Q: What does the Hubbard-I limit (on PBEsol, with multiplets scaled to measurement) give for Ba2SmTaO6 (R-3)?
A: The f-ion valence in the Hubbard-I approximation is 3 and the Hubbard-I charge-transfer energy Δ_CT (filled bands → f shell) is 4.4 eV.

Task: estimate the the Hubbard-I limit (on PBEsol, with multiplets scaled to measurement) result for M-SmTaO₄.
Answer: f-ion valence in the Hubbard-I approximation 3 and Hubbard-I charge-transfer energy Δ_CT (filled bands → f shell) 4.6 eV

Q: What does the Hubbard-I limit (on PBEsol, with multiplets scaled to measurement) give for YbNiPF (No. 129)?
A: The f-ion valence in the Hubbard-I approximation is 2.

Task: estimate the the Hubbard-I limit (on PBEsol, with multiplets scaled to measurement) result for YbRhH₃ (No. 221).
Answer: f-ion valence in the Hubbard-I approximation 2